Calculated properties

We ran GGA-PBEsol on TaRuAl2 (I-4m2) and found that its elastic stiffness c13 is 161.0 GPa, its elastic stiffness c33 is 241.2 GPa, its elastic stiffness c44 is 73.28 GPa, its isotropically averaged Drude plasma energy is 4.196 eV, its Drude ħω_p (ab-plane component) is 2.881 eV and its c-axis Drude plasma frequency is 6.018 eV. When SiC (carborundum) (Imm2, No. 44) is calculated with GGA-PBEsol (remark: without LO-TO splitting), the highest optical phonon frequency at Γ is 917 1/cm. Experimentally, SiC (3-layer polytype, F-43m) has a highest zone-centre phonon of 795 cm⁻¹ (Raman). When ZnO (F-43m) is calculated with PBE+D3 (remark: without LO-TO splitting), the highest optical phonon frequency at Γ is 399 1/cm. As measured, ZnO (P63mc) has a highest zone-centre phonon of 551.7 cm⁻¹ (single crystal, 10 K, inelastic neutron scattering). We ran LDA on half-Heusler TiNiSb and found that its electronic DOS in a window of about ±0.2 eV centered on the Fermi energy is 1.191 states/eV per atom and its ⟨v<sub>F</sub>⟩ is 2.359 10⁵ m/s. We ran PET-OMAD-S (machine-learned potential) on ZnIn<sub>2</sub>Se<sub>4</sub> (zinc indium selenide) (I-4, No. 82) and found that its volume is 26.5 Å^3/atom. As measured, it has a volume of 26.60 Å³/atom (diffraction). We ran GGA-PBEsol on rocksalt magnesium monosulfide (Fm-3m, No. 225) and found that its volume is 17.3 Å^3/atom. Experiment gives it a volume of 17.61 Å³/atom (diffraction). When MgHgS<sub>2</sub> (P-4m2, No. 115) is calculated with PBE+D3, the reciprocal of the direction-averaged inverse hole effective mass is 0.390 m₀, the G<sub>VRH</sub> is 14.40 GPa, the Young's modulus (Voigt–Reuss–Hill average) is 39.99 GPa, the elastic stiffness c11 is 87.86 GPa and the elastic stiffness c12 is 43.43 GPa. When PtCu<sub>3</sub> (Pm-3m, No. 221) (+1.2% uniaxial strain along [001]) is calculated with GGA-PBEsol, the lowest zone-center optical phonon frequency (negative if imaginary) is 139.6 1/cm.